Compound; Symmetry; System; Theory; Result; lab value
ZrTiNbN3; Imm2; -; DFT-PBEsol; "unit cell dimension a 3.090 Å; lattice parameter b 4.393 Å; unit cell dimension c 9.334 Å; density ρ 7.183 g/cm³; mean NN distance 2.156 Å"; -
CdZn3Se2STe; Cm; -; DFT-HSE06; "unit cell dimension a 8.275 Å; lattice parameter b 8.280 Å; unit cell dimension c 5.859 Å; density ρ 5.180 g/cm³; mean NN distance 2.469 Å; angle between the a and c axes of the conventional cell 90.40 degrees"; -
Ga3AlP3As; Amm2; -; DFT-r2SCAN; "unit cell dimension a 3.897 Å; lattice parameter b 7.795 Å; unit cell dimension c 11.02 Å; density ρ 4.009 g/cm³; mean NN distance 2.374 Å"; -
LiInSeTe; R3m; -; DFT-r2SCAN; "unit cell dimension a 4.365 Å; unit cell dimension c 21.73 Å; density ρ 4.561 g/cm³; mean NN distance 2.597 Å"; -
RbK2P; Fm-3m; -; DFT-HSE06; "unit cell dimension a 8.034 Å; density ρ 2.493 g/cm³; mean NN distance 3.479 Å"; -
In3Al2AsSb4; R3m; at 2 GPa; DFT-r2SCAN; "unit cell dimension a 4.412 Å; unit cell dimension c 53.95 Å; density ρ 5.260 g/cm³; mean NN distance 2.642 Å; minimum first-shell coordination distance d_min of Al 2.435 Å; first-shell Al bond distance (max.) 2.676 Å"; -
stannite-type copper zinc tin selenide; -; -; DFT-r2SCAN; "unit cell dimension a 5.690 Å; unit cell dimension c 11.42 Å; density ρ 5.635 g/cm³; mean NN distance 2.438 Å"; a = 5.688, c = 11.401 Å (powder XRD), density 5.67 g/cm³ (stannite, 298 K)
AgAlS2; R-3m; -2.4% uniaxial strain along [1-100]; DFT-HSE06; "unit cell dimension a 3.483 Å; unit cell dimension c 21.86 Å; density ρ 4.250 g/cm³; mean NN distance 2.368 Å; minimum first-shell coordination distance d_min of S 2.365 Å; first-shell S bond distance (max.) 2.411 Å"; unstrained AgAlS2 (chalcopyrite, I-42d): density 3.94 g/cm³
Mg2SnGeP4; I-4; -; DFT-r2SCAN; "unit cell dimension a 5.819 Å; unit cell dimension c 11.08 Å; density ρ 3.221 g/cm³; mean NN distance 2.409 Å"; -
Sn3PtS6Se2; P3m1; -; r2SCAN+D3(BJ); "unit cell dimension a 3.669 Å; unit cell dimension c 23.51 Å; density ρ 5.461 g/cm³; mean NN distance 2.549 Å; minimum first-shell coordination distance d_min of Sn 2.568 Å; first-shell Sn bond distance (max.) 2.663 Å"; -
MgCdO2; R-3m; -; DFT-r2SCAN; "unit cell dimension a 3.140 Å; unit cell dimension c 15.75 Å; density ρ 6.248 g/cm³; mean NN distance 2.192 Å; minimum first-shell coordination distance d_min of Cd 2.344 Å; first-shell Cd bond distance (max.) 2.344 Å"; -
WMo2Se2Te4; P-6m2; -3% biaxial strain in the (0001) plane; r2SCAN+rVV10; "unit cell dimension a 3.348 Å; unit cell dimension c 21.80 Å; density ρ 8.193 g/cm³; mean NN distance 2.640 Å; minimum first-shell coordination distance d_min of W 2.541 Å; first-shell W bond distance (max.) 2.541 Å"; -
As2Se3 (arsenic(III) selenide); C2/m; -; r2SCAN+D3(BJ); "unit cell dimension a 13.64 Å; lattice parameter b 3.731 Å; unit cell dimension c 9.489 Å; density ρ 5.339 g/cm³; mean NN distance 2.480 Å; angle between the a and c axes of the conventional cell 94.91 degrees"; "a = 13.37, b = 3.73, c = 9.31 Å (powder, diffraction, on the paper's own axes); As2Se3 (amorphous): density 4.62 g/cm³ (bulk glass)"
SrCa2SSe2; Immm; -1.2% biaxial strain in the (001) plane; DFT-r2SCAN; "unit cell dimension a 4.169 Å; lattice parameter b 5.901 Å; unit cell dimension c 12.77 Å; density ρ 3.782 g/cm³; mean NN distance 2.940 Å; minimum first-shell coordination distance d_min of S 2.925 Å"; -
L10 CoPt; P4/mmm; -; DFT-r2SCAN; "unit cell dimension a 2.675 Å; unit cell dimension c 3.731 Å; density ρ 15.80 g/cm³; mean NN distance 2.657 Å; average distance d_avg from Pt to the 12 nearest atoms 2.663 Å"; "a = 2.691, c = 3.684 Å (diffraction); CoPt (phase not stated): density 15.7 g/cm³ (X-ray density)"
Ge7C; Amm2; ε_biax = +1.6% in the (001) plane; DFT-r2SCAN; "unit cell dimension a 3.895 Å; lattice parameter b 7.789 Å; unit cell dimension c 10.74 Å; density ρ 5.305 g/cm³; mean NN distance 2.252 Å; minimum first-shell coordination distance d_min of C 2.092 Å"; -